Simulation summary

ZnIn2S4 (I-4) by PBEsol+D3(BJ)+SOC -> hole conductivity effective mass (directional harmonic mean) 0.407 m_e
Ga5InAs6 (P3m1) by GFN1-xTB (tight binding) -> average volume per atom 24.2 Å³/atom
marcasite-type RuP2 (Pnnm), +3% uniaxial strain along [100], other dimensions held by DFT-LDA -> lowest q = 0 optical phonon frequency ν_opt (minus sign if imaginary) 188.1 1/cm
cubic cesium cadmium chloride (Pm-3m) by DFT (PBEsol) -> Hill shear modulus 16.42 GPa, VRH-averaged elastic modulus E 42.78 GPa, elastic tensor component C11 64.85 GPa, elastic tensor component C12 21.72 GPa, elastic tensor component C44 13.67 GPa
alpha-quartz silica, (0001) biaxial strain, ε = +0.8% by PET-OMat-S+D3(BJ) (machine-learned potential) -> average volume per atom 12.8 Å³/atom [measured: unstrained SiO2 (P3221): volume 13.03 Å³/atom (diffraction)]
LiInO2 (I41/amd), +3% biaxial strain in the (001) plane, other dimensions held by PBEsol+D3(BJ) (remark: doubtful) -> hole conductivity effective mass (directional harmonic mean) 1.377 m_e
NaZnAs (P4/nmm), (001) biaxial strain, ε = +2.25% by r2SCAN meta-GGA -> theoretical Eg^dir 0.663 eV
1T-SnSSe by PBE+D3(BJ) -> bulk modulus 35 GPa